Simulation summary

a shorted capacitor of polar (Pca21) Hf0.5Zr0.5O2 (001) between Hf-ended HfN(111) electrodes, 8 cation planes thick, ordered alloy, rock-salt HfN strained to fit the film, abrupt single-domain model, polarization counted from cubic fluorite / LDA on r²SCAN+rVV10 geometries (remark: the same calculation in r2SCAN+rVV10 missed its lab check; the electrode is strained by up to 5.3%; includes any change in the interface's bonding) / change in the interfacial barrier EC − EF on ferroelectric switching (P away from minus toward the electrode): 0.45 eV
N on Si's site near the interface of pseudomorphic Si0.75Ge0.25 on Si(001), d = 3.1 Å from interface 1 into Si₀.₇₅Ge₀.₂₅, NN: 4 Si / HSE (remark: one site in one model; this method missed its lab check) / isotropic hyperfine coupling constant A_iso of the 29Si nucleus with the most spin density, charge state 0: -249.0 MHz
nickel monoaluminide in Pm3̄m, Ni-site Bi / PBEsol on r²SCAN geometries (remark: not checked against measurements; may not be converged with the cell's size) / defect formation energy of dissolved Bi, chemical potentials fixed by bulk Bi and bulk Ni: 5.22 eV
amorphous mixed oxide of indium, gallium and zinc in the atomic proportions 4:1:1, In atom (bonded to 6 O; 3.90 Å from the defect) at an O vacancy (charge +2; the missing O was bonded to 2 In, 1 Ga and 1 Zn; nearest metals Zn at 2.2 Å, Ga at 2.3 Å, In at 2.5 Å, In at 2.5 Å and Ga at 3.2 Å) / r²SCAN (remark: not checked against measurements; a learned potential made the glass; includes a lasting rearrangement of the glass; without the cell's charged background, about 0.2 eV higher per unit of positive charge; with the core hole its sign may differ) / In 1s binding energy shift in the initial-state approximation, relative to the In mean in the pristine film: -0.32 eV / In 1s BE shift (initial state only, same atom, defective minus pristine): -0.16 eV
(110) surface of tungsten with a 2×1 superstructure of oxygen in threefold hollows at half-monolayer coverage, Mo atom (in ClMoO2; bonded to 2 O and Cl, and to 2 W of the surface) of reacted MoO2Cl2 (split into ClMoO2 (on W) and Cl (on W)), adsorbed at an areal density of 0.88/nm² / PBEsol ΔSCF on r²SCAN+rVV10 geometries (remark: not checked against measurements; other products may be lower; less sure for a transition metal in a compound) / vacuum-referenced Mo 3d5/2 binding-energy shift (work function of the adsorbate-free surface added) vs. gas-phase MoO₂Cl₂ (Mo bonded to 2 O and 2 Cl): -5.14 eV
RhSi in P213, B20 structure / r²SCAN / a: 4.682 angstrom [experimental value: a = 4.675 Å]
corundum (aluminium oxide), Ca-C pair (Ca_Al–C_Al), charge -1, spin 1/2, about C1 symmetry, nucleus: Al with 6 O at 1.83 to 1.97 Å, 2.7 Å from the atom with the most spin / DD-PBE0 on HSE06 geometries (remark: the sign means little, as η is near 1) / aluminum-27 nuclear quadrupole coupling eQV_zz/h: -1.25 MHz
interstitial F in amorphous In-Ga-O with an In/Ga atomic ratio of 1/1, charge state -1, fluoride ion, F–In bond lengths 2.18, 2.23 and 2.28 Å / r²SCAN (remark: a learned potential made the glass) / highest defect-mode frequency in the harmonic, fixed-host approximation: 367 cm^-1 / net Bader charge of that fluorine atom: -0.79 e
aqueous complex formation ([Mn(C₂H₇NO)(H₂O)₄]^2+ + C₂H₇NO = [Mn(C₂H₇NO)₂(H₂O)₂]^2+ + 2 H₂O), ligand, in any protonation state: ethanolamine / PBE0-D3(BJ)/SMD//B3LYP-D4 with 12 explicit outer waters (remark: the same calculation in ωB97M-V/SMD missed its lab check; the method's mean absolute error on like measurements is 3.3 log units; a structure keeps a stray imaginary mode) / log10 of the complex formation constant at 25 °C: 3.5
near-interface Si dangling bond with three C neighbours at nitrided SiO₂ on the (0001) and (000-1) faces of 4H-SiC, 0.7 Å into the 4H-SiC from interface 1, the Si face, (0001), of 4H-SiC against nitrided SiO2, total charge 0, reaction: Si• + NH3 → Si-NH2 + H / LC-ωPBE (remark: one path at one site in one model; the bonds that change differ from those named; not checked against measurements) / transition-state energy, ETS, with the bare neutral dangling bond and NH₃ in the gas phase as the energy zero: 1.07 eV / relative energy of the final state (zero: separated neutral dangling bond and NH₃ gas molecule): 0.55 eV
W at the Σ9 (221)[1-10] symmetric tilt grain boundary in fcc Ir, one solute atom per 0.89 nm² / r²SCAN (remark: only its sign was checked against measurements) / change in Griffith work of interfacial separation per solute atom (Rice-Wang, negative if embrittling), solute at the energetically preferred site on either fracture surface: -0.21 eV / areal change in separation energy caused by the solute, for the most favorable site on either fracture surface: -0.04 J/m2
initially clean TiN(100) with 8.4 O atoms added per nm², recoil ejection of TiO from the surface, outward-normal kick to the whole TiO group incl. shared ligands, 5 Ti-N and 1 O-Ti bonds to the surface, Ti 1.80 Å below the highest atom, 0.71 nm² cell, 0 K, one trajectory, 13.85 eV recoil / r²SCAN molecular dynamics / attractive force drawing TiO back to the surface after 83.65 fs: 1.64 eV/Å / attractive force drawing TiO back to the surface after 104.53 fs: 1.36 eV/Å / attractive force drawing TiO back to the surface after 124.18 fs: 1.11 eV/Å / attractive force drawing TiO back to the surface after 152.25 fs: 0.46 eV/Å / attractive force drawing TiO back to the surface after 183.1 fs: 0.26 eV/Å
gaseous SnMe3(OSiH3), name: trimethyl(siloxo)tin / binary-encounter-Bethe (BEB) theory on G0W0 levels//ωB97X-D3(BJ) (remark: not checked against measurements) / total electron impact ionisation cross-section at 100 eV: 18.7 Å² / total electron impact ionisation cross-section at 200 eV: 14.5 Å² / total electron impact ionisation cross-section at 500 eV: 8.34 Å² / total electron impact ionisation cross-section at 1000 eV: 5.01 Å²
the reaction 2 Ru(Me-amd)2(CO)2(g) + 3 SiH3CH3(g) → Ru2Si3(s) + 4 CH3NCCH2(g) + 3/2 C2H2(g) + 4 HCN(g) + 4 CO(g) + 27/2 H2(g), Me-amd: N,N'-dimethylacetamidinate / ωB97M(2) with measured sublimation enthalpies and rev-vdW-DF2's formation energy of the solid (remark: the same calculation in ωB97M-V missed its lab check) / ΔHr at 298 K: 17.03 eV
monoclinic zirconium oxide in P2₁/c, Si-Cl pair (Si_Zr–Cl_O), charge -1, at a 3-fold site of O, C1 symmetry, atom: the defect's Si, with 3 O as neighbours / r²SCAN / largest eigenvalue of the on-site force-constant matrix (all other atoms held fixed): 29.3 eV/Å² / second-largest eigenvalue of the single-atom Hessian (all other atoms frozen): 23.5 eV/Å² / lowest eigenvalue of the single-atom Hessian (all other atoms frozen): 18.6 eV/Å²
sinoite (disilicon dinitride oxide), N-on-O antisite, N↑ − N↓ equivalent to 2 μB at q = +1 and 1 μB at q = 0, higher-lying local minimum at q = 0 / DD-r²SCAN / ΔQ (+1/0): 1.69 amu^½ Å / peak atomic displacement for the +1/0 charge-state pair: 0.27 angstrom
gas-phase dissociation RuH(iPr-amd)(CO)2 → Ru(iPr-amd)(CO)2 + H, iPr-amd: N,N'-diisopropylacetamidinato / r²SCAN-D4//ωB97X-D3(BJ) (remark: not checked against measurements) / dissociation energy at 0 K: 2.83 eV
gas-phase reaction MoOCl4 + Si(OH)3(Si(OH)3) → MoO(Si(OH)3)Cl3 + SiCl(OH)3, second reactant: a molecular model of an oxygen vacancy, which is an Si-Si bond; surface modeled: silica / PBE0-D3(BJ) on a saddle from the learned potential OrbMol-v2 (remark: not checked against measurements; DFT didn't confirm this saddle) / electronic energy of the singlet transition state relative to the separated reactants: 97.1 kJ/mol
shorted MIM capacitor with a wurtzite Al₀.₆₇Sc₀.₃₃N(0001) dielectric and Mo(110) electrodes, 8 cation planes thick, ordered alloy with zigzag chains of the rarer cation, bcc Mo strained to fit the film, abrupt single-domain model, with Hf in place of all the outermost cations at its top interface / RPBE on r²SCAN+rVV10 geometries (remark: not checked against measurements; such voltages were far off in lab checks, mostly with the wrong sign) / built-in voltage Vbi (top minus bottom electron barrier, D = 0): -0.17 V
rock salt AlN with Li on 12.5% of the cation sites and Hf on 25% of the cation sites, stress-free, one quasi-random Al30Hf12Li6N48 cell / r²SCAN+rVV10 / effective coordination number of N: 5.5 / average length of bonds to N: 2.086 angstrom
an intermediate of the gas-phase ligand exchange Ta(CH3)2Cl3 + Al(CH3)3 → Ta(CH3)3Cl2 + Al(CH3)2Cl, singlet, with both the old and the new bonds / ωB97X-D3(BJ) / entropy change from the isolated reactants at 298 K and 1 bar: -186.8 J/(mol K) / net charge of the first reactant fragment from Hirshfeld population analysis: 0.05 e
lattice diffusion of Ag in fcc Rh / RPBE (remark: the same calculation in r2SCAN missed its lab check) / Ag_Rh–V_Rh pair migration barrier: 1.70 eV
amorphous In-Ga-Zn oxide (In:Ga:Zn = 1:4:1), O atom (bonded to 1 In and 2 Ga; 3.75 Å from the defect) at interstitial H (charge -1; as a hydroxyl; nearest metals Ga at 2.3 Å, Ga at 2.5 Å, Ga at 2.5 Å, Ga at 2.9 Å and In at 3.3 Å) / HSE06 on r²SCAN geometries (remark: such values missed their lab check; a learned potential made the glass; metals trap two of the electrons, and in HSE06 such forms are almost never as stable as charge +1; includes a lasting rearrangement of the glass) / ¹⁷O C_Q: 5.67 MHz
cubic BN (F-43m) with a 3.12% Si fraction on the B sublattice (2.7×10²¹ cm⁻³), periodic charge-neutral doping, pristine r2SCAN lattice constants, SOC not included / HSE06 on r²SCAN geometries (remark: not checked against measurements) / Fermi level position with respect to the conduction band edge (EF − Ec): 0.774 eV